Formula	Space group	System	Functional	Result	measured
NiGe3	Pnma	-	r²SCAN	density ρ 6.75 g cm⁻³; energy above the lowest-energy combination of other phases 255 meV/atom; cohesive energy 3.95 eV/atom; density of states at the Fermi level 0.38 per eV per atom	-
half-Heusler BeLiN	-	-	r²SCAN	volume 6.8 Å³ per atom	BeLiN (P21/c): volume = 8.58 Å³/atom (diffraction)
Mg<sub>3</sub>NiSb	P6<sub>3</sub>/m	-	r2SCAN+rVV10	E<sub>form</sub> -0.19 eV/atom	-
CsHgO<sub>3</sub>Te	R-3m	-	r²SCAN	E<sub>form</sub> -1.18 eV/atom	-
Co<sub>2</sub>HfO<sub>6</sub>Zn	C2/m	-	r2SCAN+U	volume 10.4 Å³ per atom	-
PdSe<sub>2</sub>V	C2/m	double counting: fixed, bands: r2scan, kelvin: 600	r2SCAN+DMFT at 600 K with a fixed double counting, paramagnetic	DMFT spectral gap in the paramagnetic state 0.0 eV; largest screened local moment along one axis from paramagnetic DMFT 1.91 μ_B; maximum root-mean-square z component of the instantaneous local moment in DMFT 2.45 μ_B	-
As<sub>3</sub>Au<sub>5</sub>Ge<sub>2</sub>	P-1	-	r2SCAN+rVV10	density ρ 11.01 g cm⁻³; energy above the lowest-energy combination of other phases 25 meV/atom; cohesive energy 3.68 eV/atom; density of states at the Fermi level 0.17 per eV per atom	-
NaGaCr2O4	R3m	-	r2SCAN+U	volume 11.2 Å³ per atom	-